Computed values

| Crystal | Symmetry | Case | experiment | Functional | V/N [A^3/atom] |
|---|---|---|---|---|---|
| Ag3Au8 | No. 12 | - | - | r²SCAN | 17 |
| HfZnSi | No. 139 | - | - | r²SCAN | 16 |
| Gd4LuSc3O12 | No. 2 | - | - | r²SCAN | 14 |
| Dy2MgSiO6 | P21/c | - | - | r²SCAN | 10 |
| Sr39LaCu15CdO64 | No. 1 | - | - | r2SCAN+U | 14 |
| Hg3InAsSF4 | No. 156 | - | - | r²SCAN | 22 |
| TlNb3O8 | Pmmn | - | - | r²SCAN | 16 |
| LiTi3O4 | No. 38 | - | - | r²SCAN | 9 |
| TiNiAl | Imma | - | - | r²SCAN | 14 |
| BaHf12Se8 | No. 123 | - | - | r²SCAN | 25 |
| Ru3Pt | No. 164 | - | - | r²SCAN | 14 |
| HfAl4C4 | No. 164 | - | - | r²SCAN | 12 |
| Nb4C3Sb2 | R-3m | - | - | r2SCAN+rVV10 | 16 |
| GeSe2 | P-3m1 | - | - | r2SCAN+rVV10 | 23 |
| Ni24Pt7AuGe30SiB | No. 1 | - | - | r²SCAN | 14 |
| LaPtAs | No. 194 | - | - | r²SCAN | 23 |
| Hg3(HF)2(OH)3F3 | P21 | - | - | r2SCAN+rVV10 | 11 |
| NdAlO3 | Cmcm | - | NdAlO3 (R-3c): volume 10.69 Å³/atom (diffraction) | r²SCAN | 14 |
| In(IO3)3 | R-3 | no spin | In(IO3)3 (R-3): volume 15.03 Å³/atom (293 K, diffraction) | r²SCAN | 15 |
| RbAlTh2Ti2O10 | No. 14 | - | - | r²SCAN | 13 |
| Ra3Mo2O9 | No. 166 | - | - | r2SCAN+U | 15 |
| Cs2AgAs | No. 63 | - | - | r2SCAN+rVV10 | 36 |
| Ag2ZnSiS4 | Pc | - | - | r²SCAN | 21 |
| divanadium pentoxide | No. 62 | - | V2O5 (Pmmn): volume 12.91 Å³/atom (diffraction) | r2SCAN+D4 | 13 |
| Li4Zn3S5 | R3m | - | - | r²SCAN | 18 |
| gallium sesquioxide | No. 166 | - | Ga2O3 (C2/m): volume 10.44 Å³/atom (273 K, diffraction) | r2SCAN+rVV10 | 11 |
| hafnium metal | No. 8 | - | Hf (P63/mmc): volume 22.38 Å³/atom (diffraction) | r²SCAN | 23 |
| Na15LiSi7O20(O2)2 | No. 1 | - | - | HSE06 | 13 |
| IrPd2Sb2Te | Pnma | - | - | r²SCAN | 21 |
| scandium sesquitelluride | No. 10 | - | Sc2Te3 (Fddd): volume 29.41 Å³/atom (298 K, diffraction) | r2SCAN+rVV10 | 30 |
| Cu8PdO9 | C2/c | - | - | HSE06 | 11 |
| Ni9Al4Si12 | No. 216 | - | - | r²SCAN | 13 |